rSCAN predicts that V3Si in P63/mmc (remark: doubtful: it includes the strain energy of another functional's geometry) has an E_form of -0.33 eV atom⁻¹. When V3Si (cubic, Pm-3n) is measured, the formation enthalpy is -154.9 kJ/mol, or -0.4014 eV/atom. MACE-MPA-0 (machine-learned potential) predicts that Fe2Co2PtNi intermetallic in Amm2 has an E_form of -0.03 eV atom⁻¹. DFT (PBEsol) predicts that Mo3IrCuAl3 intermetallic in P3m1 ((0001) in-plane biaxial strain of -2%) has an out-of-plane strain ε⊥ for the (0001) orientation of 1.397 %. AM05 gives Mo2CrN3 (molybdenum chromium nitride) in Cmc21 ((001) in-plane biaxial strain of -1.2%) a calculated band gap Eg of 0.00 eV. DFT (PBEsol) predicts that RhCuAl4 intermetallic in I422 (ε_[001] = +2.4%, uniaxial) has a ⟨ε⊥⟩ of -0.638 %. rev-vdW-DF2 gives NbSn3Se8 in P-6m2 a density of states N(E) averaged over approximately EF ± 0.4 eV of 0.502 states/eV per atom. DFT (PBE) predicts that VNbO4 (vanadium niobium oxide) in Pmma (ε_[010] = +3%, uniaxial) has a lattice parameter along the a axis of 6.224 Å, a lattice parameter b of 4.091 Å, a c-axis lattice parameter of 8.511 Å, a ρ_calc of 3.185 g cm⁻³, a mean distance to the closest neighbouring atom of 1.875 Å and a shortest bond length from V to its first coordination sphere of 1.786 Å. DFT (PBE) predicts that layered lithium cobaltate in R-3m has a calculated minimum direct energy gap of 1.148 eV. DFT (PBEsol) predicts that SrAl2B2O7 in R32 has an atomic volume of 14.0 Å3/atom. As measured, it has a volume of 13.84 Å³/atom (diffraction). HSE06@PBE predicts that AlGa2N3 (aluminum gallium nitride) in Cmc21 (ε_[010] = +3.6%, uniaxial) has a calculated band gap Eg of 3.77 eV. As measured, AlGa2N3 (alloy, P63mc) has a band gap of 4.09 eV (film, photoluminescence peak). DFT (PBE) gives La3ScO6 in Cm (remark: doubtful) a hole conductivity effective mass (directional harmonic mean) of 2.041 mₑ. PET-OMat-S (machine-learned potential) predicts that Hf3Nb2Mo3N8 in Pm has an atomic volume of 11.1 Å3/atom. DFT (PBE) gives delafossite PtCoO2 a lattice parameter along the a axis of 2.854 Å, a c-axis lattice parameter of 17.90 Å, a ρ_calc of 11.29 g cm⁻³ and a mean distance to the closest neighbouring atom of 1.938 Å. Measurements on PtCoO2 (R-3m) find a = 2.823, c = 17.808 Å (delafossite, hexagonal setting, powder XRD). HSEsol gives AlBN2 in P3m1 (ε_[11-20] = -3%, uniaxial) a calculated minimum direct energy gap of 6.309 eV. vdW-DF predicts that ordered Ta0.5Nb0.5As0.5P0.5 in Imm2 ((001) in-plane biaxial strain of +1.5%) (remark: doubtful: the average over energy may be far from the value at the Fermi level itself, and can even change the other way) has a density of states N(E) averaged over approximately EF ± 0.2 eV of 0.172 states/eV per atom. MACE-MPA-0 (machine-learned potential) predicts that TiCu2Al intermetallic in P4/mmm (remark: doubtful: it relaxed to a cell whose proportions differ from the given one's by over 8%) has a lowest optical phonon frequency at Γ (imaginary shown as negative) of 122.8 cm-1. GLLB-SC predicts that germanium(IV) sulfide in I-42d (+3% axial strain along [110] at fixed cross-section) has a calculated minimum direct energy gap of 4.242 eV. DFT (PBE) gives Co2AgPd intermetallic in P2/m (FM ordering) (remark: doubtful: it includes the strain energy of another functional's geometry) an E_form of 0.31 eV atom⁻¹. GFN1-xTB (tight binding) predicts that ZrSi7C8 in P3m1 has an average electron effective mass of 4.38 mₑ. SevenNet-l3i5+D3(BJ) (machine-learned potential) gives In4TeSe2S in P3m1 a lowest optical phonon frequency at Γ (imaginary shown as negative) of 17.08 cm-1. DFT (PBEsol) gives Fe5Co2PdNi2 intermetallic in P4/mmm a net spin moment of 1.86 Bohr magnetons per atom. HSEsol gives magnesium iodide in R-3m ((0001) in-plane biaxial strain of +3%) a calculated band gap Eg of 3.91 eV. GLLB-SC gives ZrGeSi2O8 in C2 ((100) in-plane biaxial strain of -1.5%) a hole conductivity effective mass (directional harmonic mean) of 3.837 mₑ. DFT-LDA predicts that Au3In4Sn intermetallic in P4mm has a calculated band gap Eg of 0.00 eV. DFT (PBE) gives Y2Al3BN6 in Cm (at p = 4.5 GPa) an average electron effective mass of 1.32 mₑ. MS2 gives Ag2NiSn intermetallic in Fm-3m an atomic volume of 16.2 Å3/atom. r2SCAN meta-GGA gives Ni3Cu3Sn2 in R3m (at 5 GPa) a density of states N(E) averaged over approximately EF ± 0.2 eV of 0.419 states/eV per atom. r2SCAN meta-GGA gives PbHgSSe in R3m (remark: doubtful: it includes the strain energy of another functional's geometry) an E_form of -0.35 eV atom⁻¹. PBE+D3 gives cristobalite-type BPO4 in I-4 (remark: doubtful) a hole conductivity effective mass (directional harmonic mean) of 3.705 mₑ. rVV10 gives ordered Ga2Se0.5Te2.5 in Cm (same cell size and shape as Sb4SeTe5) a mean distance to the closest neighbouring atom of 2.760 Å and an avg. 1NN shell distance (Ga site) of 2.915 Å. DFT (PBEsol) gives NaCl-type cesium fluoride (at p = 4 GPa) an average electron effective mass of 0.55 mₑ. DFT (PBE) gives TiFeH2 in Cmmm (-1.6% biaxial strain in the (001) plane) a density of states N(E) averaged over approximately EF ± 0.2 eV of 0.680 states/eV per atom, a largest local magnetic moment (spin contribution) of 0.000 μ_B, a ΔE vs. the undeformed cell of 3.255 meV/atom and a mean biaxial stress (tension positive) of -5.310 GPa.